| Formula | Symmetry | Case | expt. | Theory | Remark | Result |
|---|---|---|---|---|---|---|
| MoN2 | P-6m2, No. 187 | - | - | r²SCAN | - | crystallographic density Dx 7.26 g/cm3; crystal binding energy relative to isolated atoms 5.47 eV per atom |
| MoFeCoO6 | P42nm, No. 102 | - | - | r²SCAN+rVV10 | - | crystallographic density Dx 5.68 g/cm3; crystal binding energy relative to isolated atoms 5.41 eV per atom |
| UBiBa2O6 | R-3, No. 148 | - | - | r²SCAN | - | crystallographic density Dx 7.90 g/cm3; formation energy with respect to competing phases 17 meV per atom; crystal binding energy relative to isolated atoms 5.78 eV per atom |
| BeOs2 | Pnma, No. 62 | - | - | r²SCAN | - | magnetic moment 0.0 μB/atom |
| CoGdSi3 | I4mm, No. 107 | - | - | PBE | - | ΔEf -0.7 eV per atom |
| InPd2Sr2H4 | Immm, No. 71 | non-spin-polarized | - | r²SCAN | - | average volume per atom 16 Å3/atom |
| HfCu2K2Se4 | C2/m, No. 12 | - | - | r²SCAN | - | ΔEf -1.1 eV per atom |
| monoclinic Y2O3 | - | - | density 5.43 g/cm³ (monoclinic); Y2O3 (Ia-3): cohesive energy 7.257 eV per atom (heats of formation) | r²SCAN | - | crystallographic density Dx 5.45 g/cm3; formation energy with respect to competing phases 34 meV per atom; crystal binding energy relative to isolated atoms 7.19 eV per atom |
| CoMn2H5 | I4mm, No. 107 | - | - | a study of an altermagnet's splitting in HSE06 (with r²SCAN's k-mesh correction) | - | HSE06-calculated average altermagnetic (AM) splitting of opposite-spin bands 0.065 eV |
| CuPtNiCo3 | C2, No. 5 | transition: Curie | - | PBE force theorem, Monte Carlo | - | TC from force-theorem Jij 1012 K |
| TiRb2TeS2 | Cmcm, No. 63 | - | - | HSEsol | - | calculated band gap 1.6 eV |
| LuCsSiS4 | P212121, No. 19 | - | - | HSEsol | - | ΔEf -1.6 eV per atom |
| Pd3Ni4V2Ti | Cm, No. 8 | - | - | r²SCAN | - | magnetic moment 0.0 μB/atom |
| NbYO4 | P2/c, No. 13 | - | NbYO4 (C2/c): density 5.52 g/cm³ | PBEsol | - | crystallographic density Dx 5.66 g/cm3 |
| AgCsTe2 | I4/mmm, No. 139 | - | - | r²SCAN+rVV10 | - | average volume per atom 35 Å3/atom |
| NdLiSe2 | I41/amd, No. 141 | - | - | r²SCAN+rVV10 | - | average volume per atom 25 Å3/atom |
| TaFeO4 | I41md, No. 109 | transition: Néel | TaFeO4 (P42/mnm): Curie-Weiss temperature -456 K | r²SCAN+U linear response | - | linear-response Curie–Weiss temperature ΘCW -436 K |
| Na2Mn(SO4)F2 | P-1 | element: Na | - | r²SCAN | - | average binding energy of the Na atoms 4.03 eV per atom; average voltage for full Na extraction 4.03 V; volume expansion on Na insertion, relative to the empty host 22.8 %; energy of the fully Na-extracted structure relative to competing phases 35 meV per atom; cathode specific energy vs. Na metal 918 Wh/kg |
| AuLiI4 | P21/c, No. 14 | - | - | optB86b-vdW | - | magnetic moment 0.0 μB/atom |
| TlTaS3 | P63mc | - | TlTaS3 (Pnma): volume 22.97 Å³/atom (diffraction) | r²SCAN | - | average volume per atom 25 Å3/atom |
| CdMg3Sm2 | R-3m, No. 166 | - | - | r²SCAN | 4f moments left out | magnetic moment 0.0 μB/atom |
| CsH | Pm-3m, No. 221 | - | CsH (Fm-3m): cohesive energy 82.7 kcal/mol (298 K); CsH (rock salt, Fm-3m): density 3.41 g/cm³ (X-ray density) | r²SCAN+rVV10 | - | crystallographic density Dx 4.17 g/cm3; formation energy with respect to competing phases -73 meV per atom; crystal binding energy relative to isolated atoms 1.86 eV per atom |
| Cs2WO4 | Fd-3m | - | - | HSE06 | - | calculated band gap 5.2 eV |
| Os2TaGa | Fm-3m | - | - | PBE | - | ΔEf -0.3 eV per atom |
| FeCuRbF7 | C2, No. 5 | - | - | r²SCAN+U | - | calculated band gap 1.6 eV |
| ReGaFeO6 | P-421m, No. 113 | - | - | r²SCAN+rVV10 | - | largest atom-resolved magnetic moment 3.72 Bohr magnetons; saturation magnetisation μ_0M_s 0.00 T; E(lowest non-FM order) − E(FM) -115 meV per magnetic atom |
| Pb2MgTeO6 | R-3 | - | Pb2MgTeO6 (Fm-3m): volume 12.72 Å³/atom (diffraction) | PBE | - | average volume per atom 13 Å3/atom |
| Sc2CAs | P63/mmc, No. 194 | - | - | r²SCAN | - | crystallographic density Dx 4.51 g/cm3; formation energy with respect to competing phases 121 meV per atom; crystal binding energy relative to isolated atoms 5.61 eV per atom; N(EF) 0.24 per eV per atom |
| FeMnK2F6 | Immm, No. 71 | - | - | r²SCAN+U | - | ΔEf -2.9 eV per atom |
| CoRa3O5 | R3c, No. 161 | - | - | r²SCAN+U | - | magnetic moment 0.0 μB/atom |
| Cu4RbBr5 | F-43m, No. 216 | - | - | DD-r²SCANH with spin-orbit coupling | - | minimum direct energy gap less the fundamental gap with the dielectric-dependent hybrid DD-r²SCANH 0.00 eV |
| Hf2Pt3 | I4/mmm | - | - | r²SCAN | - | magnetic moment 0.0 μB/atom |